DFT results

When the point defect Ga_{Si} in ordered Ge0.5Si0.5O2 (P3_121) is calculated with r2SCAN, against HSE06's band edges, the acceptor CTL w.r.t. VBM is 2.40 eV and the depth of the defect's deepest level from the nearer band edge is 2.40 eV.
When Zr3PbO (Cmcm) is calculated with r²SCAN, the mean atomic volume is 18.7 Å^3/atom.
When CaRh3B2 (P6/mmm) is calculated with r²SCAN, the crystal density is 7.88 g/cm3, the E_hull (compound itself excluded from the hull) is -10 meV/atom, the cohesive energy is 5.82 eV per atom and the density of states at the Fermi energy is 0.18 per eV per atom.
When MgHg15Cd16O32 (C2/m) is calculated with r2SCANh, the E_form is -0.88 eV per atom.
We ran r²SCAN on Sc5Ag3 (P4/mmm) and found that its bulk modulus is 76 GPa.
When Sr2AlO3Br (P2_1/c) is calculated with r²SCAN, the bulk modulus is 53 GPa.
We ran r²SCAN on the (10-14) face of ordered Mg0.5Cd0.5O (R-3m) and found that its valence band maximum below the vacuum level is 5.13 eV.
When MgTiN2 (R32) is calculated with r²SCAN, the crystal density is 4.25 g/cm3, the E_hull (compound itself excluded from the hull) is -119 meV/atom and the cohesive energy is 5.56 eV per atom.
We ran r²SCAN on Hf2CoCuSn2 (P3m1) and found that its E_form is -0.36 eV per atom.
We ran r²SCAN on NaSr5Tl6 (Immm) and found that its crystal density is 7.20 g/cm3, its E_hull (compound itself excluded from the hull) is 12 meV/atom, its cohesive energy is 2.33 eV per atom and its density of states at the Fermi energy is 0.50 per eV per atom.
When the (010) face of ZnNiGe2O6 (C2/c) is calculated with r²SCAN, the valence band maximum below the vacuum level is 6.57 eV.
We ran r²SCAN on Co3In2O8 (C2/m) and found that its crystal density is 6.58 g/cm3, its E_hull (compound itself excluded from the hull) is 7 meV/atom, its cohesive energy is 4.68 eV per atom and its density of states at the Fermi energy is 0.25 per eV per atom.
We ran r2SCAN+U+rVV10 on tetragonal TiSnO3 (P4mm) and found that its crystal density is 5.51 g/cm3 and its E_hull (compound itself excluded from the hull) is 98 meV/atom.
Experiment gives KScS2 (R-3m) a volume of 22.76 Å³/atom (292 K, diffraction). We ran r²SCAN on KScS2 (R-3m) and found that its mean atomic volume is 23.0 Å^3/atom.
When the (11-20) surface of Ba3ZrTi2O9 (P63/mmc) is calculated with r²SCAN, the surface energy is 1.30 J m-2.
We ran r2SCAN+rVV10, against HSE06's band edges on the point defect H_{i} in Ca3GaAs3 (Pnma) and found that its position of the defect's donor level below E_CBM is 0.45 eV, its acceptor CTL w.r.t. VBM is 0.56 eV, its depth of the defect's deepest level from the nearer band edge is 0.45 eV and its formation energy of H_i⁺ at the VBM is 0.82 eV.
When the (30-31) face of LaIr5 (P6/mmm) is calculated with r²SCAN (remark: perhaps lowered by a distortion), the surface energy is 1.83 J m-2.
When double perovskite NaCa2IO6 is calculated with r2SCAN+rVV10, the mean atomic volume is 12.4 Å^3/atom.
We ran r²SCAN on BaAg2SiTe4 (I222) and found that its crystal density is 5.67 g/cm3, its E_hull (compound itself excluded from the hull) is 4 meV/atom and its cohesive energy is 3.32 eV per atom.
When the (001) face of BaLaCuSe3 (Pnma) is calculated with r2SCAN+rVV10, the semilocal IP is 2.97 eV and the χ (semilocal DFT) is 1.59 eV.
We ran r2SCAN+rVV10 on ScSbTe3 (R3m) and found that its mean atomic volume is 31.3 Å^3/atom.
We ran r²SCAN on MgAl2Ge2 (P-3m1) and found that its bulk modulus is 67 GPa.
Experimentally, Zr3GeO8 (I-42m) has a volume of 10.91 Å³/atom (diffraction). We ran HSE06 on Zr3GeO8 (I-42m) and found that its mean atomic volume is 10.9 Å^3/atom.
We ran r²SCAN on the (101) face of ZrMnGe (Pnma) and found that its surface energy is 2.01 J m-2.